Calculated properties

Calculations on Zn3Au5 (P4/mmm) (under biaxial strain of +1.5% in the (001) plane) with HSE03+SOC yield a calculated band gap of 0.00 eV. Calculations on SrPdSb2O6 (R3) (on the lattice of SrPdBi2O6) with DD-PBE0 yield a calculated band gap of 1.51 eV. Calculations on TeS (P1) (at 1.5 GPa) with DFT-r2SCAN (remark: doubtful: it relaxed to a cell whose proportions differ from the given one's by over 8%) yield a calculated band gap of 1.01 eV. Calculations on Ni2MgSrSi2 (P-3m1) with PBEsol+DMFT yield a calculated band gap of 0.00 eV. With DFT-PBEsol, we obtain for Cu6AgCo (P2/m) a calculated band gap of 0.00 eV. With PBEsol+DMFT, we obtain for InPd6V (P4/mmm) (pressure: 5 GPa) a calculated band gap of 0.00 eV. With WC, we obtain for CdHgMg2Te4 (P3m1) a calculated band gap of 0.51 eV. With HISS, we obtain for Pd3LaB (Pm-3m) (in the unit cell of YbPd3B) a calculated band gap of 0.00 eV. Calculations on PbRuO3 (P21/m) (at 6 GPa) with r²SCANh yield a calculated band gap of 0.89 eV. Calculations on C16H11ClO (P1) (under biaxial strain of +1% in the (001) plane) with r²SCAN+D3(BJ) yield a calculated band gap of 2.39 eV. Calculations on Cu16Rh4TiTa3 (P-43m) with BEEF-vdW yield a calculated band gap of 0.00 eV. In experiments on Mn3Ge (phase not stated) at ambient pressure, the band gap is 0 eV (a metal, no gap). Calculations on Mn3Ge (P63/mmc) (pressure: 16 GPa) with PBEsol+DMFT yield a calculated band gap of 0.00 eV. With DFT-PBEsol, we obtain for GaAlFe4La4 (C2) a calculated band gap of 0.00 eV. Calculations on K2NiF4-type Ca2GeO4 (+1.5% [110] uniaxial strain, lateral dimensions fixed) with LC-ωPBE yield a calculated band gap of 10.49 eV. Calculations on Ga2Mg2O5 (P63/mmc) with RS-DDH yield a calculated band gap of 4.98 eV. With DFT-HSE06, we obtain for MgVF6 (P4/mmm) (P4/mmm order with 33% unlike pairs) (remark: doubtful) a calculated band gap of 0.29 eV. With DFT-HSE06, we obtain for BiCu2YO2Se2 (Cmm2) (Cmm2 atomic arrangement) a calculated band gap of 2.04 eV. With rev-vdW-DF2, we obtain for CB4Cl6O (R3m) (pressure: 0.5 GPa) a calculated band gap of 3.92 eV. In the lab, unstrained AlAgS2 (I-42d) shows a band gap of 3.13 eV (single crystal, room-temperature gap). With HSE12s, we obtain for AlAgS2 (Pna21) (+1.5% uniaxial deformation along [001]) a calculated band gap of 3.42 eV. With DFT (LDA), we obtain for Al5CuAgRh (P3m1) a calculated band gap of 0.00 eV. Calculations on SrMnSeO6 (P312) (on the lattice of SrMnSO6) with TM yield a calculated band gap of 1.23 eV. Calculations on CS2 (P42/mnm) with r²SCAN+D3(BJ) yield a calculated band gap of 3.16 eV. As measured, CrVO4 (Cmcm) has an optical gap of 2.62 eV (from a Tauc plot for direct transitions, at room temperature, by optical absorption, on a pressed polycrystalline pellet). With PBEsol+DMFT, we obtain for alpha-MnMoO4-type CrVO4 (C2/m) (at 1.5 GPa) a calculated band gap of 2.13 eV. Calculations on ZrSiS4 (I41/amd) (pressure: 4 GPa) with GW (G0W0 from PBE) yield a calculated band gap of 2.63 eV.